Calculated properties

terbium iron garnet (Tb3Fe5O12) by vdW-DF2 (remark: 4f moments left out) => total magnetic moment per atom 0.25 Bohr magnetons per atom [lab value: saturation moment per atom 0.91 μB (garnet, 0 K)]
TiNi austenite by MS2 (remark: in its own antiferromagnetic order) => total magnetic moment per atom 0.00 Bohr magnetons per atom
barringerite (Fe2P) by PBE => total magnetic moment per atom 0.98 Bohr magnetons per atom [lab value: saturation moment per atom 0.9567 μB (hexagonal Fe2P type, magnetisation)]
Co2Al5 (space group P63/mmc) by HSEsol => total magnetic moment per atom 0.00 Bohr magnetons per atom